Simulation summary

| crystal | symmetry | system | method | result | lab value |
|---|---|---|---|---|---|
| red copper oxide (Cu$_{2}$O) | Pn$\bar{3}$m | (111) surface plane, 7.4 Å film | DFT-PBEsol | ionisation energy 4.9 eV | ionisation energy = 5.78 eV ((111) face, 90 K, 6 eV laser photoemission) |
| rhombohedral barium metatitanate | R3m | N$_{\mathrm{O}}$, 4.76% N | DFT-PBEsol | total magnetic moment per cell 1 μ_B; maximum local spin moment 0.525 μ_B | - |
| SrB6 | Pm-3m | - | HSE03 | calculated energy band gap 0.2 eV | band gap = 1.0 eV (cubic hexaboride (CaB6 type), 20 K, ARPES) |
| α-rubidium tetrafluoroaluminate | P4/mbm | - | PET-MAD-S 1.6 (machine-learned potential) | mean atomic volume 14 Å³/atom | volume = 13.74 Å³/atom (diffraction) |